## CuO5V2 [P1]
HSE06 results
computed least direct gap: 1.27 eV

## CaTi8O6 [P2/m]
r2SCAN results
volume: 12.8 Å³/atom

## Pb2Zr9N8 [P-3m1]
r2SCAN results
density: 8.04 g/cm³
energy above competing phases: 42 meV/atom
cohesive energy: 6.65 eV/atom
states at Fermi level: 0.40 per eV per atom

## Mo2Ni3Pd3W [Ama2], neutral missing nickel atom (V_Ni)
r2SCAN results
change of the net moment by a vacancy: 0.00 μB

## Fe3Te4(110) surface [C2/c], slab: large
learned potential, on a structure that it relaxed and DFT didn't results
adsorption energy of H by a learned potential, on a structure that it relaxed and DFT didn't: 0.34 eV

## KLa3SnTe3 [P21/m]
r2SCAN+rVV10 results
energy of formation: -1.57 eV/atom

## As2BeSi [Pna2_1]
HSE06 results
computed band gap: 1.32 eV

## O4Se6Si5 [I-4]
r2SCAN results
shear modulus: 13 GPa
Young's modulus: 27 GPa

## Ba2Bi2O5 [P2_1/c]
r2SCAN results
volume: 18.9 Å³/atom

## K2S2Se3ThZn2 [Cmcm]
HSE06 results
computed least direct gap: 2.23 eV
computed band gap with spin-orbit coupling: 2.19 eV

## B2CCo4Y [Cmmm]
r2SCAN results
largest atomic moment: 1.73 μB
magnetisation: 0.00 T
size of the spin polarisation at Fermi level: 0.00 %
lead of parallel spins over the best other order: -16 meV per magnetic atom

## Cs2AgLuCl6 [Fm-3m]
r2SCAN+rVV10 results
density: 4.33 g/cm³
energy above competing phases: -18 meV/atom
cohesive energy: 3.93 eV/atom

## As2O10Ti2Zn(100) surface [P2_1/c], against: Si
HSE06, as a correction to r2SCAN+rVV10 results
remark: about 0.4 eV less on a face of like energy
ionisation energy by HSE06: 9.11 eV
electron affinity by HSE06: 4.18 eV

## NH4Tl3Ge4Cl12 [P1]
r2SCAN+rVV10 results
energy of formation: -0.97 eV/atom

## N15Ta8W [C2/m], spin-paired calculation
r2SCAN results
computed band gap: 0.13 eV

## Al2B4Ta [R-3m]
r2SCAN results
computed band gap: 0.00 eV

## BaNbO6SnTl [F-43m]
r2SCAN results
volume: 13.7 Å³/atom

## YCo3B2 [P6/mmm], (10-11) surface
r2SCAN results
work function: 3.94 eV

## AlTi6Zn [P-6m2]
r2SCAN results
energy of formation: -0.20 eV/atom

## AuClO12Ti6(110) surface [C2/c]
r2SCAN results
surface energy: 0.47 J/m2

## Fe2GaO12V3(01-1) surface [P-1]
r2SCAN+U results
ionization energy: 7.33 eV

## Ba4S9Ta2 [C2/c]
r2SCAN results
density: 4.72 g/cm³
cohesive energy: 5.28 eV/atom

## TiWFe4Al2 [I41/amd], (100) surface, no spin
r2SCAN results
surface energy: 3.62 J/m2

## AlGeO28Si7Y7 [P1]
PBE0 results
computed band gap: 7.07 eV

## arsenic triselenide (As2Se3) [C2/m], (101) face
r2SCAN+rVV10 results
surface energy: 0.25 J/m2

## Sr4Ce4O11(O2) [Pm]
r2SCAN results
energy above competing phases: 39 meV/atom

## O5PV2 [I4_1/amd]
r2SCAN results
net moment: 0.62 μB/atom
expt.: VP0.5O2.5 (alloy, C2/c): saturation moment per atom = 0.0675 μB (2 K, magnetisation)

## double perovskite Ca2GaNbO6
HSE06 results
computed band gap: 5.36 eV

## O21P4TiW3 [Pc], spin-paired calculation
r2SCAN+U results
computed band gap: 3.16 eV

## C3Zr4 [C2/m]
r2SCAN results
bulk modulus: 181 GPa

## Cu15ISn16 [R-3m]
r2SCAN+rVV10 results
volume: 19.3 Å³/atom

## Ca2N8Si5 [P2_1]
an estimate of Ce³⁺'s light (r2SCAN+U ΔSCF and a learned potential's force constants) results
estimated Stokes shift of Ce³⁺: 0.23 eV
estimated width of each of Ce³⁺'s two emission bands at 300 K: 198 meV